Calculated properties

| Formula | Symmetry | Case | expt. | Theory | Calculated electronic band gap [eV] |
|---|---|---|---|---|---|
| Li11AgF12 | Pmmm | - | - | HSE06 | 5.36 |
| Cs2LiAlAs2 | P-4m2 | - | - | HSE06 | 1.13 |
| ThB2O5 | I-42d | - | - | HSE06 | 5.57 |
| W3TeF16 | P-1 | spin-unpolarized | - | r²SCAN+rVV10 | 0.62 |
| AgCuHgGeS4 | I-4 | - | - | HSE06 | 1.11 |
| LaWN3 (lanthanum tungsten nitride) | R3c | - | band gap 1.2 eV (powder) | r²SCAN | 1.42 |
| BiAsTe3 | P21/m | - | - | HSE06 | 0.88 |
| NbCu2Au15In2 | Pm | - | - | HSE06 | 0.00 |
| LiSiBO4 | I-4 | - | - | DD-r²SCANH | 11.03 |
| PbGe3O8 | P-3m1 | - | - | r²SCAN+rVV10 | 1.60 |
| Ti2Ga5Ge | P4/mmm | - | - | r²SCAN | 0.00 |
| AlAsO4 | P-1 | - | - | r²SCAN | 4.36 |